First-principles data

SevenNet-0 (machine-learned potential) gives Fe<sub>3</sub>Pt<sub>4</sub>Ni<sub>4</sub> [Immm] (remark: doubtful: it relaxed to a cell whose proportions differ from the given one's by over 8%) a formation energy of -0.10 eV per atom. r2SCAN meta-GGA gives ScTiCo<sub>8</sub>Au<sub>2</sub> [P-4m2] (remark: doubtful) a cell volume per atom of 13.0 Å^3/atom. r2SCAN+rVV10 gives As substituting for S (2-fold site) in stibnite Sb2S3 [Pnma] (1 in 24) a calculated HOMO-LUMO energy gap ΔE<sub>HL</sub> of 0.521 eV. DFT (PBEsol) gives the Mn<sub>2</sub>IrSi (110) surface [F-43m] (film 8.1 angstroms in thickness) (remark: doubtful) a N(E) within ~0.2 eV of E<sub>F</sub> of 0.841 states/eV per atom, a spin polarisation near the Fermi level of -5.57 % and a largest single-site spin moment (m<sub>max</sub>) of 3.343 Bohr magnetons. HSE06 hybrid DFT gives the Pt<sub>5</sub>Au (110) surface [P4/mmm] (film 9.9 angstroms in thickness) a WF of 5.68 eV. r2SCAN meta-GGA predicts that S substituting for P in HfFeP [Pnma] (1 in 8) has a N(E) within ~0.4 eV of E<sub>F</sub> of 0.606 states/eV per atom. r2SCAN+SOC predicts that LaAsP [P21/c] has a formation energy of -1.24 eV per atom. HISS predicts that a Nb-for-Ta substitution (Nb<sub>Ta</sub>) (next to 2 Ta and 6 W) in Ta<sub>3</sub>W<sub>13</sub> [Amm2] (1 of 6 replaced) has a N(E) within ~0.4 eV of E<sub>F</sub> of 0.270 states/eV per atom. r2SCAN meta-GGA gives ordered ZnS<sub>0.2</sub>Se<sub>0.4</sub>Te<sub>0.4</sub> [I-4m2] an orientationally averaged effective hole mass (harmonic average) of 0.299 m0. r2SCAN meta-GGA gives Zn substituting for Fe in Zr3Fe [P4/mmm] (1 in 8) (remark: doubtful) a net spin magnetisation per cell of 6.937 Bohr magnetons. HSE06 hybrid DFT predicts that a Pb-for-Li substitution (Pb<sub>Li</sub>) (site 2 of 2) in Li<sub>2</sub>CaHfF<sub>8</sub> [I-4] (1 of 4 replaced) has a calculated maximum gap around the Fermi energy of 5.172 eV, a calculated HOMO-LUMO energy gap ΔE<sub>HL</sub> of 1.585 eV, a net spin magnetisation per cell of 1 Bohr magnetons and a largest single-site spin moment (m<sub>max</sub>) of 0.205 Bohr magnetons. HSE06 hybrid DFT predicts that the SrPtO<sub>3</sub> (10-11) surface [R-3] (film 9.2 angstroms in thickness) has an ionization potential (IP) of 5.69 eV. BEEF-vdW gives the Ta<sub>2</sub>Ru<sub>3</sub>Al (101) surface [P4/mmm] (film 11.8 angstroms in thickness) a N(E) within ~0.2 eV of E<sub>F</sub> of 0.611 states/eV per atom. PBEsol+D3(BJ) predicts that the In<sub>5</sub>S<sub>7</sub> (110) surface [C2/m] (film 7.2 angstroms in thickness) has a calculated E<sub>g</sub>^dir of 0.283 eV. r2SCAN meta-GGA gives a neutral Hg-on-Se antisite (Hg<sub>Se</sub>) (site 3 of 4) in HgZn<sub>5</sub>Se<sub>6</sub> [R3] (24-site supercell) an average outward relaxation of the first-neighbor shell around the defect of 0.163 Å and a maximum host-atom displacement of 0.244 Å. DFT (PBEsol) gives Nb<sub>2</sub>CuCS<sub>2</sub> [P3m1] an a of 3.317 Å, a unit-cell parameter c of 8.982 Å, a density of 6.316 g/cm3, a mean nearest-neighbor separation of 2.210 Å and a separation of the closest pair of atoms of 2.168 Å. DFT (PBEsol) predicts that the YAu<sub>4</sub> (110) surface [C2/m] (film 10.6 angstroms in thickness) has a WF of 4.77 eV. r2SCAN+SOC predicts that the MgPdGa (010) surface [Pnma] (film 8.3 angstroms in thickness) has a WF of 4.18 eV. In experiments on undoped MgTiO3 (R-3), the band gap is 3.7 eV (298 K). TASK gives Sc substituting for Ti in LiNbO3-type MgTiO3 [R3c] (1 in 8) a calculated maximum gap around the Fermi energy of 4.183 eV and a calculated HOMO-LUMO energy gap ΔE<sub>HL</sub> of 0.000 eV. DFT (PBEsol) predicts that CsLu<sub>2</sub>Br<sub>7</sub> [Cmmm] has a cell volume per atom of 33.7 Å^3/atom. As measured, Mg0.5Zn0.5O (alloy) has a band gap of 4.5 eV (film). r2SCAN+D3(BJ) predicts that ordered Mg<sub>0.5</sub>Zn<sub>0.5</sub>O [Cmmm] has a calculated maximum gap around the Fermi energy of 2.616 eV and a calculated HOMO-LUMO energy gap ΔE<sub>HL</sub> of 2.616 eV. DFT (PBEsol) predicts that a neutral Ni monovacancy (V<sub>Ni</sub>) in Ti<sub>2</sub>CoNi<sub>2</sub>Si<sub>4</sub> [P-3m1] (36-site supercell) has a N(E) within ~0.4 eV of E<sub>F</sub> of 0.490 states/eV per atom. Experiment gives TeO2 (P41212) a volume of 14.66 Å³/atom (diffraction). r2SCAN meta-GGA gives alpha-TeO<sub>2</sub> a cell volume per atom of 14.9 Å^3/atom. r2SCAN+D3(BJ) gives Sn<sub>2</sub>GeSSe<sub>5</sub> [Cm] a mean bond length at the Sn site for 6-fold coordination of 2.678 Å and a mean bond length at the Ge site for 6-fold coordination of 2.555 Å.